Simulation summary

formula, symmetry, case, experiment, functional, result
hexagonal ordered GaSe₀.₅S₀.₅, "P-6m2, hexagonal", -0.8% uniaxial strain along [1-100], -, PBE+D3(BJ), cell volume per atom 23.0 A^3/atom
hexagonal BCo₄Lu, "P6/mmm, hexagonal", -, -, DFT (r2SCAN), density of states within about 0.4 eV of the Fermi energy 0.872 states/eV per atom; near-EF spin polarization -59.34 %; maximum local spin moment 1.891 Bohr magnetons
tetragonal F₄KMnRb, "I4mm, tetragonal", +1.5% biaxial strain in the (100) plane, -, DFT (PBE), cell volume per atom 18.4 A^3/atom
lacunar spinel GaS₈V₄, "F-43m, cubic", -, saturation moment per atom = 0.062 μB, DFT (PBEsol), net magnetic moment μ 0.33 Bohr magnetons per atom
rhombohedral ordered W₀.₅Mo₀.₅, "R3, rhombohedral", +1% uniaxial strain along [1-100], -, DFT (PBE), density of states within about 0.2 eV of the Fermi energy 0.425 states/eV per atom; elastic strain energy 1.188 meV atom⁻¹; uniaxial tensile stress (negative in compression) 2.662 GPa
orthorhombic AlCoCu, "Imma, orthorhombic", -, -, DFT (r2SCAN), net magnetic moment μ 0.37 Bohr magnetons per atom
β-tridymite O₂Si, -, -2% biaxial strain in the (11-20) plane, unstrained O2Si (P63/mmc): volume = 15.23 Å³/atom (diffraction), PET-OMAD-S (machine-learned potential), cell volume per atom 16.8 A^3/atom
monoclinic Ge₄Ni₃Pd, "Pm, monoclinic", +3% uniaxial strain along [010], -, SevenNet-0 (machine-learned potential), cell volume per atom 14.4 A^3/atom
O₂Ti(B), -, -1.2% biaxial strain in the (010) plane, "unstrained TiO2 (anatase, I41/amd): electron mass = 1 m_e (approximate)", optB88-vdW, CBM effective mass 2.12 m₀
trirutile O₆Ta₂Zn, -, -, O6Ta2Zn (Pbcn): band gap = 4.36 eV, GLLB-SC, theoretical smallest valence-to-conduction band gap at the same k-point 5.212 eV
trigonal C₃Hf₃Mo₂N₃W, "P31m, trigonal", "+2% biaxial strain in the (0001) plane, other dimensions held", -, DFT (PBEsol), avg. NN distance rNN 2.221 Å; d_min(W–first shell) 2.175 Å; longest W–X distance (X = first-shell neighbor) 2.204 Å
Tl2Te5, I4/m, -1.6% biaxial strain in the (110) plane, -, DFT (PBEsol), cell volume per atom 32.5 A^3/atom